Computed values

formula; space group; case; method; remark; result; experiment
magnesium zinc oxide (MgZnO2); Pmn21, orthorhombic; under biaxial strain of +2% in the (001) plane; GGA-PBEsol; -; "a-axis lattice constant 3.334 Å; cell parameter along the b axis 5.719 Å; c-axis lattice parameter 5.048 Å; crystal density 4.198 g cm⁻³; ⟨d_NN⟩ 1.985 Å; shortest Zn nearest-neighbour distance 1.987 Å"; -
Bi2Te3; R-3m; -1.2% biaxial strain in the (0001) plane; HSE06@PBE; -; calculated smallest direct gap 0.605 eV; unstrained Bi2Te3 (R-3m): smallest direct gap 0.18 eV
CaYb intermetallic; Pmmn, orthorhombic; -; GGA-PBEsol; doubtful; formation energy 0.0 eV per atom; -
Al8AsP3Sb4; R3m, rhombohedral; uniaxially strained by +2% along [11-20]; GGA-PBEsol; doubtful: the gap is so narrow that the bands may be inverted; CBM effective mass 0.15 m₀; -
Fe3SO6; R3, rhombohedral; at 5 GPa; HSEsol; -; maximum local spin moment 4.038 μB; -
GeSi2; P-3m1, trigonal; uniaxially strained by -1.2% along [1-100]; GW (G₀W₀@PBE); -; calculated smallest direct gap 1.817 eV; -
beryllium calcium oxide (Be3CaO4); I-42m, tetragonal; -; GGA-PBE; -; incompressibility 146 GPa; -
CuPb4Se4S4; R3m, rhombohedral; -; PET-MAD-S 1.6 (machine-learned potential); -; second-order elastic constant C44 13.85 GPa; -
nickel indium antimonide (Ni2InSb); Pmma, orthorhombic; uniaxially strained by -1% along [001]; GGA-PBE; -; "a-axis lattice constant 5.131 Å; cell parameter along the b axis 4.015 Å; c-axis lattice parameter 6.818 Å; crystal density 8.370 g cm⁻³; ⟨d_NN⟩ 2.588 Å; shortest Ni nearest-neighbour distance 2.565 Å"; -
ScInS2Se; P2/m; on the lattice of ScGaS2Se; GGA-PBEsol; -; DOS within ~0.2 eV of E_F 0.113 states/eV per atom; -
moly disulfide; -; 2D sheet, ε_xx = +3%, other strain components zero, x ∥ shortest lattice vector; HSE06 hybrid DFT; -; CBM depth below vacuum 4.5 eV; -
hexagonal molybdenum monophosphide; -; -; PET-MAD-S 1.6 (machine-learned potential); -; frequency of the lowest Γ-point optical mode (negative values denote imaginary frequencies) 341.9 cm^-1; -
Sn3S4Se2; P-3m1, trigonal; under biaxial strain of +1.5% in the (0001) plane; PBE+D3(BJ); -; "a-axis lattice constant 3.779 Å; c-axis lattice parameter 17.30 Å; crystal density 4.986 g cm⁻³; ⟨d_NN⟩ 2.635 Å; shortest S nearest-neighbour distance 2.613 Å; longest S–neighbour distance in the first coordination sphere 2.616 Å"; -
CdZnSi2O6; C2/c, monoclinic; -; GGA-PBEsol; -; formation energy -2.2 eV per atom; -
cubic CuRh2O4; -; under biaxial strain of -0.5% in the (001) plane; GGA-PBEsol; -; "maximum local spin moment 0.207 μB; E(ε) − E(0) 0.168 meV atom⁻¹; half-trace of the in-plane stress tensor (compression negative) -0.305 GPa"; CuRh2O4 (I41/amd): ordered moment 0.56 μB (for Cu, reduced by quantum fluctuations, at 4 K, by neutron diffraction, on a powder)
face-centered cubic columbium; -; -; GGA-PBEsol; -; average volume per atom 18 Å^3/atom; Nb (Im-3m): volume 17.98 Å³/atom (diffraction)
copper cobalt antimonide (Cu3CoSb2); P4mm, tetragonal; -; MACE-MPA-0 (machine-learned potential); without LO-TO splitting; highest optical phonon frequency at Γ 184 cm^-1; -
sodium silver selenide (NaAgSe); P4/nmm, tetragonal; -; GGA-PBEsol; doubtful; "G_VRH 17.51 GPa; E_Hill 45.91 GPa; second-order elastic constant C11 68.49 GPa; second-order elastic constant C12 21.85 GPa; second-order elastic constant C13 29.48 GPa; second-order elastic constant C33 65.65 GPa"; -
niobium sulfide (Nb3S4); P63/m, hexagonal; -; GGA-PBE; -; formation energy -1.1 eV per atom; -
Hf2Zr2C3N; R-3m, rhombohedral; under biaxial strain of +2.4% in the (0001) plane; r2SCAN meta-GGA; -; DOS within ~0.2 eV of E_F 0.149 states/eV per atom; -
HfZrSi2O8; C222, orthorhombic; uniaxially strained by +0.5% along [100]; GGA-PBE; -; average volume per atom 12 Å^3/atom; -
strontium titanium tin oxide (Sr2TiSnO6); Fm-3m, cubic; ε = +3% along [110], all other strain components zero; GGA-PBEsol; -; "⟨d_NN⟩ 2.138 Å; shortest O nearest-neighbour distance 1.942 Å; longest O–neighbour distance in the first coordination sphere 2.064 Å"; -
SnSiGe2; P31m, trigonal; under biaxial strain of -3% in the (0001) plane; GGA-PBEsol; -; "a-axis lattice constant 6.903 Å; c-axis lattice parameter 6.878 Å; crystal density 5.126 g cm⁻³; ⟨d_NN⟩ 2.425 Å; shortest Si nearest-neighbour distance 2.387 Å; longest Si–neighbour distance in the first coordination sphere 2.507 Å"; -
aluminium nitride; -; same cell size and shape as GaN; DFT-LDA; -; incompressibility 155 GPa; unstrained AlN (wurtzite, P63mc): bulk modulus 208 GPa
indium mononitride; -; at 3 GPa; GGA-PBEsol; -; average volume per atom 15 Å^3/atom; InN (P63mc) at ambient pressure: volume 15.39 Å³/atom (diffraction)
indium scandium nitride (InScN2); P-4m2, tetragonal; under biaxial strain of +1% in the (001) plane; GGA-PBEsol; -; calculated band-gap energy 1.3 eV; -
gallium aluminum nitride (Ga5AlN6); P31m, trigonal; (0001) plane strained biaxially by +4.5%, remaining dimensions unchanged; PET-OMat-S (machine-learned potential); -; "E(ε) − E(0) 57.81 meV atom⁻¹; half-trace of the in-plane stress tensor (compression negative) 15.94 GPa"; -
molybdenum tungsten sulfide (MoWS4); P-6m2, hexagonal; -; PBE+D3(BJ); -; "crystal density 6.510 g cm⁻³; ⟨d_NN⟩ 2.403 Å; a-axis lattice constant 3.151 Å; c-axis lattice parameter 12.10 Å; avg. NN distance at the Mo site (6 neighbors) 2.399 Å"; -
PtV intermetallic; P4/mmm, tetragonal; same cell size and shape as PtMn; optB86b-vdW; -; DOS within ~0.4 eV of E_F 1.051 states/eV per atom; -
NbCo2Ni intermetallic; Pmm2, orthorhombic; -; RPBE; -; net spin moment 0.6 Bohr magnetons per atom; -
cadmium manganese sulfide (CdMnS2); R-3m, rhombohedral; same cell size and shape as CdMnSe2; GGA-PBE; -; net spin moment 0.0 Bohr magnetons per atom; -
K2CaC2O6; R-3m, rhombohedral; under biaxial strain of -0.5% in the (0001) plane; GGA-PBE; -; average volume per atom 14 Å^3/atom; unstrained K2CaC2O6 (R-3m): volume 13.80 Å³/atom (diffraction)